{"formula": "OPbTi2", "sg": "P6_3/mmc", "xc": "DFT (r2SCAN)", "crystallographic density D_x [g/cm^3]": 8.65, "decomposition energy ΔE_d (compound minus competing phases) [meV atom⁻¹]": 209, "cohesive energy per atom [eV/atom]": 5.04, "DOS at the Fermi level [per eV per atom]": 0.52}
{"formula": "Mo3Pd2", "sg": "I4/mmm", "xc": "DFT (r2SCAN)", "volume [Å³/atom]": 15.3}
{"formula": "Ba3Ge5Si", "sg": "P31m", "xc": "r²SCAN+rVV10", "volume [Å³/atom]": 27.1}
{"formula": "Ba9F2Hf6O23Sc2", "sg": "I4/mmm", "xc": "DFT (r2SCAN)", "volume [Å³/atom]": 15.2}
{"formula": "CGaGeTi2 (1 0 -2) surface", "sg": "P2_1/m", "xc": "DFT (r2SCAN)", "surface energy [J m-2]": 1.65}
{"formula": "RuTeTi (1 1 0) surface", "sg": "F-43m", "xc": "DFT (r2SCAN)", "remark": "on (110), next to Ru and Ti", "activation barrier E_a for H2(ads) dissociation calculated with the r2SCAN functional [eV]": 0.18, "E_TS for H2 dissociation in r2SCAN [eV]": -0.14, "DFT-r2SCAN energy of side-by-side H2 dissociation products [eV]": -1.05}
{"formula": "Al6Au5O12", "sg": "Amm2", "xc": "DFT (r2SCAN)", "volume [Å³/atom]": 11.1}
{"formula": "Cl2NRbSr2", "sg": "P-3m1", "xc": "r²SCAN+rVV10", "formation energy from the elements [eV/atom]": -1.88}
{"formula": "wurtzite OZn", "sg": "P6_3mc", "xc": "DFT (r2SCAN)", "bulk modulus B_0 [GPa]": 150, "experiment": "bulk modulus = 144 GPa (wurtzite, single crystal, average computed from measured stiffnesses)"}
{"formula": "Al8Cu4Y (1 0 0) surface", "sg": "I4/mmm", "case": "another cut", "xc": "DFT (r2SCAN)", "surface energy [J m-2]": 1.18}
{"formula": "Al2O4Pb", "sg": "Ama2", "xc": "DD-r²SCANH with spin-orbit coupling", "computed bandgap [eV]": 5.81}
{"formula": "wolframite NiO4W", "xc": "r²SCAN+rVV10", "bulk modulus B_0 [GPa]": 182, "experiment": "bulk modulus = 137 GPa (monoclinic wolframite, powder, high-pressure synchrotron XRD)"}
{"formula": "NaSr2Si2PN6", "sg": "P21/c", "xc": "DFT-PBEsol", "bulk modulus B_0 [GPa]": 86}
{"formula": "MgCd2Zn2Se5", "sg": "I-4m2", "xc": "r²SCAN+rVV10", "crystallographic density D_x [g/cm^3]": 5.06, "decomposition energy ΔE_d (compound minus competing phases) [meV atom⁻¹]": 21, "cohesive energy per atom [eV/atom]": 3.03}
{"formula": "Ni7Pt4", "sg": "P-1", "xc": "DFT (r2SCAN)", "G [GPa]": 87, "modulus of elasticity [GPa]": 231}
{"formula": "Na(NH3)I", "sg": "P21/m", "xc": "r²SCAN+rVV10", "G [GPa]": 6, "modulus of elasticity [GPa]": 15}
{"formula": "OsRaSc2", "sg": "R-3m", "xc": "DFT (r2SCAN)", "formation energy from the elements [eV/atom]": 0.10}
{"formula": "MgVO2", "sg": "R-3m", "case": "(10-14) surface", "xc": "DFT (r2SCAN)", "ionization potential (IP) [eV]": 1.92}
{"formula": "CaGaS4Y4 (0 0 1) surface", "sg": "I4/m", "xc": "DFT (r2SCAN)", "electron work function [eV]": 2.95}
{"formula": "Ba6Co2O18PbW3", "sg": "P-3m1", "xc": "DFT (r2SCAN)", "computed bandgap [eV]": 1.18}
{"formula": "B8Mo3Sc (0 1 1) surface", "sg": "Fmmm", "xc": "DFT (r2SCAN)", "electron work function [eV]": 4.01}
{"formula": "AlO8Ti3", "sg": "Pmmn", "xc": "r²SCAN+U", "formation energy from the elements [eV/atom]": -3.08}
{"formula": "Mg4Zn4P12ON24", "sg": "P-43m", "xc": "r²SCAN+rVV10", "crystallographic density D_x [g/cm^3]": 3.46, "decomposition energy ΔE_d (compound minus competing phases) [meV atom⁻¹]": 33, "cohesive energy per atom [eV/atom]": 4.72}
{"formula": "ordered NiGe0.75Si0.25 (1 0 -3) surface", "sg": "P2_1/m", "case": "no spin", "xc": "DFT (r2SCAN)", "electron work function [eV]": 4.68}